Li3VO4 (lithium orthovanadate) [I-43m]
functional: HSE06 hybrid DFT
volume: 8 Å3/atom
experiment: Li3VO4 (Pmn21): volume 10.65 Å³/atom (diffraction)

ZnMg5Se3Te3 [P3m1], biaxially strained by -0.75% in the (11-20) plane
functional: HSE06 hybrid DFT
CBM effective mass: 0.20 m_e

MnBr2 [C2/m]
functional: r²SCAN+D3(BJ)
total magnetic moment per atom: 0.0 μ_B/atom

IrCr [P4/mmm]
functional: PBEsol+SOC
total magnetic moment per atom: 0.0 μ_B/atom

NaBaHgBi [F-43m], +1.5% biaxial strain in the (111) plane, other dimensions held
functional: DFT (PBEsol)
remark: doubtful
CBM effective mass: 0.16 m_e

PtRhV2 [P4/mmm]
functional: PET-OMat-S (machine-learned potential)
Hill shear modulus: 113.0 GPa
E_VRH: 290.3 GPa
second-order elastic constant C11: 438.9 GPa
second-order elastic constant C12: 71.75 GPa
second-order elastic constant C13: 162.4 GPa
second-order elastic constant C33: 349.8 GPa

Al3ScZn2O8 [Cm]
functional: DFT (PBEsol)
CBM effective mass: 0.37 m_e

Y2S3 (yttrium sesquisulfide) [Fddd], biaxially strained by -1% in the (001) plane
functional: r2SCAN meta-GGA
direction-averaged hole mass m_h (harmonic mean): 0.783 m_e
energy difference ΔE with respect to the unstrained lattice: 1.856 meV atom⁻¹
mean in-plane stress σ_∥ (positive = tensile): -1.088 GPa

Al5Ag6Ti [Cmmm]
functional: DFT (PBEsol)
volume: 16 Å3/atom

PtZrSr2O6 [I4/m]
functional: SevenNet-l3i5+D3(BJ) (machine-learned potential)
volume: 13 Å3/atom

Ag [Fm-3m], +0.75% biaxial strain in the (111) plane
functional: SCC-DFTB (tight binding)
average DOS within approximately ±0.2 eV of the Fermi level: 0.339 states/eV per atom
Fermi velocity averaged over the Fermi surface: 11.65 10⁵ m/s
energy difference ΔE with respect to the unstrained lattice: 0.834 meV atom⁻¹
mean in-plane stress σ_∥ (positive = tensile): 0.958 GPa

Ta2VScO8 [P2], biaxially strained by +3% in the (001) plane
functional: WC
average DOS within approximately ±0.4 eV of the Fermi level: 0.305 states/eV per atom
spin polarization ratio near the Fermi energy: 100 %
largest local spin magnetic moment μ_spin: 1.831 μB

CuPd [Pmmn]
functional: HSE06 hybrid DFT
polycrystalline transverse sound velocity: 2.129 km/s
elastic Debye temperature θ_D: 298.7 K

FeMn3Y2Si4 [P-4m2], shear strain of +4.5% between the [001] and [110] directions
functional: PET-OMat-S (machine-learned potential)
energy difference ΔE with respect to the unstrained lattice: 8.342 meV atom⁻¹
shear stress τ: 3.841 GPa

Pb2SnTi3O9 [P4/mmm]
functional: DFT (PBEsol)
direction-averaged hole mass m_h (harmonic mean): 0.421 m_e

Cd4SSe2Te [Pmm2], under 2 GPa pressure
functional: HSE06@PBE
calculated direct band gap: 1.208 eV

Mo2Re2SSe7 [Cm]
functional: r²SCAN+D3(BJ)
formation energy per atom: -0.5 eV atom⁻¹

YI3, sheet, on the lattice of NpI3
functional: PBEsol+SOC
calculated band-gap energy: 1.8 eV

PdTa2O6 [P42/mnm]
functional: r2SCAN meta-GGA
volume: 12 Å3/atom

Zr2IrNi3 [R-3m]
functional: vdW-DF-C09
average DOS within approximately ±0.2 eV of the Fermi level: 0.901 states/eV per atom

ZrAgGe [I4/mmm]
functional: DFT (PBEsol)
volume: 18 Å3/atom

Al4Co3Ni [P4/mmm]
functional: r2SCAN meta-GGA
density: 6.275 g/cm^3
mean NN distance: 2.450 Å
length of lattice vector a: 2.818 Å
unit-cell edge length c: 11.44 Å
⟨d_NN⟩ (Ni site, 8-fold coordination): 2.468 Å

In3GaAl4SbAs7 [Pm], +2.4% biaxial strain in the (100) plane
functional: HSE06 hybrid DFT
distance from As to its farthest first-shell neighbor: 2.661 Å
out-of-plane strain normal to (100): -1.921 %

Sn3SiC [Ima2]
functional: DFT (PBEsol)
formation energy per atom: 0.4 eV atom⁻¹